HgCl (I4/mmm): calculated and measured properties

Poisson's ratio
- calculated, rev-vdW-DF2: 0.343
- calculated, DFT (LDA): 0.373
- lab: 0.351 (tetragonal, single crystal, 298 K, isotropic Hill average from single-crystal elastic constants, Brillouin scattering)
- lab: 0.352 (tetragonal, 298 K, Hill average of single-crystal constants, pulse ultrasonic elastic constants)

Band gap
- calculated, GW (G0W0 from HSE06): 4.75 eV
- calculated, rVV10: 1.92 eV
- calculated, G0W0 with spin-orbit coupling: 4.00 eV
- calculated, DFT-HSE06: 3.32 eV
- calculated, DFT-r2SCAN: 2.93 eV
- calculated, DFT-PBEsol: 2.45 eV
- calculated, DD-RSH-CAM with spin-orbit coupling, on the r2SCAN+rVV10 structure: 4.01 eV
- calculated, GW (G0W0 from PBE): 3.75 eV
- calculated, PBE0: 4.70 eV
- calculated, HSE06@PBE: 3.26 eV
- calculated, HLE17: 2.96 eV
- calculated, DFT-PBE: 2.87 eV
- calculated, LAK, on the r2SCAN+rVV10 structure: 2.82 eV
- calculated, PBE+D3: 2.38 eV
- lab: 3.5 eV

Volume
- calculated, PET-MAD (a learned potential that was trained on r2SCAN), at its own relaxed structure and not DFT's: 28.28 Å³/atom
- calculated, DFT-HSE06: 30.74 Å³/atom
- calculated, PBE0: 30.46 Å³/atom
- calculated, optB88-vdW: 28.03 Å³/atom
- calculated, r2SCAN+D4: 27.45 Å³/atom
- calculated, revPBE+D3: 27.58 Å³/atom
- calculated, DFT-r2SCAN: 28.23 Å³/atom
- calculated, AM05: 29.85 Å³/atom
- calculated, DFT (LDA): 25.03 Å³/atom
- calculated, DFT-PBE: 31.46 Å³/atom
- calculated, PET-OMat (a learned potential that was trained on PBE), at its own relaxed structure and not DFT's: 31.22 Å³/atom
- calculated, vdW-DF-cx: 27.07 Å³/atom
- calculated, r2SCAN+D3: 27.21 Å³/atom
- calculated, DFT-PBEsol: 27.03 Å³/atom
- lab: 27.35 Å³/atom (diffraction)